Calculated properties

## Pd5Hf3 (P4/mmm, No. 123), (110) surface plane, t_film = 9.6 Å
r²SCAN results
density of states within about 0.2 eV of the Fermi level: 0.589 states/eV per atom

## GaSeF (Pnnm), sheet, 2 layers
rev-vdW-DF2 results
electron affinity: 5.06 eV

## ordered Ga0.125Al0.875As (Amm2, No. 38), neutral As-on-Al antisite defect (As_{Al}) (site 1 of 4), relative to the pure elements, supercell of 64 atoms
GGA-PBEsol results
defect formation energy: 2.25 eV

## Mg6Ir2Rh, (0001) film, about 8 Å thick (on the ordered crystal's own axes), with Ag for the outermost Mg
GGA-PBEsol results
density of states within about 0.2 eV of the Fermi level: 0.576 states/eV per atom

## AuZn5 (P21/m), (001) surface, 11.3 Å film
r²SCAN+SOC results
remark: doubtful: it includes the strain energy of another functional's geometry
surface energy: 0.93 J/m²

## RhNaRb2F6 (Fm-3m, No. 225), (110) surface plane, t_film = 9.0 Å
HISS results
calculated band gap: 5.27 eV

## CoNbGe2 (P4/nmm), (100) surface, 7.4 Å film
r²SCAN results
work function: 4.51 eV

## Ta2N (P-31m), Ba substituting for Ta, 1 in 18
PET-MAD-S 1.6 (machine-learned potential) results
substitution energy: 5.68 eV

## Pt3Nb (P21/m, No. 11), substitutional Sn on the Pt site (Sn_{Pt}) (site 3 of 4), 1/24 substitution
HSE results
density of states within about 0.4 eV of the Fermi level: 0.376 states/eV per atom

## Al3Ga2RuSc3 (P31m, No. 157), substitutional Cd on the Ga site (Cd_{Ga}), 1/6 substitution
r²SCAN results
lattice constant a: 6.674 Å
lattice constant c: 4.159 Å
mean distance from the doped site to its 9 nearest neighbours: 2.862 Å
change in volume per atom: 1.447 %

## SnIn2Au2Pd3 (R3m, No. 160)
HSE results
density of states within about 0.2 eV of the Fermi level: 0.292 states/eV per atom

## TcSrO3 (C2/m, No. 12), (100) surface plane, t_film = 12.2 Å
r²SCAN results
surface energy: 0.52 J/m²

## U2Pt2In (P4/mbm), (100) surface, 7.7 Å film
HSE results
remark: not the ground state
calculated band gap: 0.00 eV
experimental value: bulk U2Pt2In (U3Si2 type, P4/mbm): band gap 0 eV (a metal, no gap)

## In7GaSe8 (R3m), sheet, 2 layers
PET-MAD-S 1.6+D3(BJ) (machine-learned potential) results
cleavage energy: 0.32 J/m²

## Bi2ZnF8 (C2/m, No. 12)
PET-MAD-S 1.6 (machine-learned potential) results
volume: 14.4 Å³ per atom

## Mo3V, (010)-oriented film, film thickness ~9 Å, {110}-oriented with respect to the parent cubic axes, Nb in place of the outermost V
HSE results
remark: doubtful
density of states within about 0.2 eV of the Fermi level: 0.565 states/eV per atom

## Cu5Mo (P4/mmm, No. 123), substitutional Pd on the Cu site (Pd_{Cu}) (site 2 of 3), 1/45 substitution
r²SCAN results
lattice constant a: 2.560 Å
lattice constant c: 11.20 Å
mean distance from the doped site to its 12 nearest neighbours: 2.582 Å
change in volume per atom: 0.601 %

## inverse trirutile V2WO6, substitutional P on the O site (P_{O}) (site 1 of 2), 1/24 substitution
r²SCAN+rVV10 results
substitution energy: 7.26 eV

## ScY4La4 (I4/mmm, No. 139)
GGA-PBEsol results
volume: 31.7 Å³ per atom

## CsRhSe2 (P-3m1), (11-20) surface, 11.6 Å film
HSE results
calculated band gap: 1.21 eV

## CsPSSe2 (Immm, No. 71), (110) surface plane, t_film = 22.7 Å
HSE results
calculated band gap: 2.48 eV

## AlB2-type MgB2 (P6/mmm)
HSE results
density of states within about 0.4 eV of the Fermi level: 0.173 states/eV per atom

## Al5ZrSc2 (I4/mmm, No. 139), neutral Zr self-interstitial (Zr_{i}), supercell size: 32 atoms
r²SCAN results
largest shift of a host atom: 3.522 Å

## distrontium stannate (Pbam, No. 55), substitutional In on the Sn site (In_{Sn}), 1/4 substitution
GGA-PBEsol results
calculated widest gap near the Fermi level: 2.503 eV
calculated gap between filled and empty levels: 0.000 eV
experimental value: undoped Sr2SnO4 (Cmce): optical gap 4.6 eV (roughly, at an unstated temperature, by optical absorption)